DFT results

At the PBEsol level, ZrMo5N6 (zirconium molybdenum nitride) (space group C2/m, No. 12) shows a near-Fermi-level density of states (DOS, window half-width ≈ 0.4 eV) of 0.388 states/eV per atom.

According to r2SCAN, InCuSiO4 (space group I212121, No. 24) has a maximum first-shell bond length around silicon of 1.645 angstrom.

According to MACE-MPA-0 (machine-learned potential), Cr2Sr3O5Br2 (space group I4/mmm, No. 139) has an atomic volume of 17.9 Å³ per atom.

At the PBE level, Bi2MnFeO6 (space group P4/mmm) shows a ΔE_f of -1.19 eV atom⁻¹.

Measurements on CrSi2 (P6422) find a C33 of 385.2 GPa (single crystal), a C44 of 149.1 GPa (single crystal), a Poisson's ratio of 0.16 (single crystal) and a Debye temperature of 793 K (single crystal, from elastic constants, from the single-crystal elastic constants of Nakamura). According to r²SCAN+rVV10, C40 chromium disilicide has an elastic tensor component C33 of 464.2 GPa, an elastic tensor component C44 of 171.9 GPa, a Voigt-Reuss-Hill Poisson ratio ν_VRH of 0.183, a polycrystalline longitudinal sound velocity of 9.427 km/s, a transverse sound velocity v_t of the polycrystalline aggregate of 5.872 km/s and a Debye temperature from elastic wave velocities of 852.5 K.

In experiments on unstrained Ta2O5 (phase not stated), the band gap is 4.2 eV (300 K). According to HSE06@PBE, Ta2O5 (tantalum(V) oxide) (space group Pbam, No. 55) (strained +3.38% in shear between [010] and [100]) has a computed bandgap of 4.80 eV.

At the r2SCAN level, Al4PAs2Sb (space group Pmm2, No. 25) shows a polycrystalline longitudinal sound velocity of 6.030 km/s, a transverse sound velocity v_t of the polycrystalline aggregate of 3.460 km/s and a Debye temperature from elastic wave velocities of 398.2 K.

According to PBE, Zr2Ti4NbN7 (zirconium titanium niobium nitride) (space group R-3m, No. 166) (at 12 GPa) has a volume strain ε_V of -4.030 %.